Simulation summary

almandine garnet Al2Fe3Si3O12 by revPBE+D3 (remark: D3 may have made this false) -> volume 9.6 Å³ per atom [measured: volume 9.57 Å³/atom (293 K, diffraction)]
åkermanite (MgCa2Si2O7) by RPBE -> volume 13.7 Å³ per atom [measured: volume 12.81 Å³/atom (300 K, diffraction)]
tetragonal thallium cadmium tin selenide Tl2CdSnSe4 [I-42m] by optB88-vdW -> volume 28.8 Å³ per atom
orthorhombic cesium gadolinium mercury selenide CsGdHgSe3 [Cmcm] by HSEsol -> volume 31.1 Å³ per atom [measured: volume 30.58 Å³/atom (153 K, diffraction)]
spinel Sc2ZnS4 by vdW-DF-cx -> volume 20.2 Å³ per atom
B33 HfPt [Cmcm] by PET-OMATPES (a learned potential that was trained on r2SCAN), at its own relaxed structure and not DFT's -> volume 18.5 Å³ per atom [measured: HfPt (Pm-3m): volume 16.85 Å³/atom (diffraction)]
Sb2O3 [Fd-3m] by HSE06+D3 -> volume 16.5 Å³ per atom [measured: volume 17.10 Å³/atom (diffraction)]
orthorhombic RbH3Se2O6 [P212121] by PBE+D3 -> volume 14.0 Å³ per atom [measured: volume 13.74 Å³/atom (diffraction)]
triclinic K2Mn(SO4)2·2H2O [P-1] by B3LYP -> volume 12.5 Å³ per atom [measured: volume 11.94 Å³/atom (diffraction)]
scheelite-type MoCaO4 [I41/a] by revTPSS -> volume 13.0 Å³ per atom [measured: volume 12.99 Å³/atom (298 K, diffraction)]
alpha-Sr3P2O8 [R-3m] by r2SCAN+D3 -> volume 12.6 Å³ per atom [measured: volume 12.76 Å³/atom (diffraction)]
tetragonal sodium indium telluride NaInTe2 [I4/mcm] by optB86b-vdW -> volume 30.8 Å³ per atom [measured: volume 31.53 Å³/atom (diffraction)]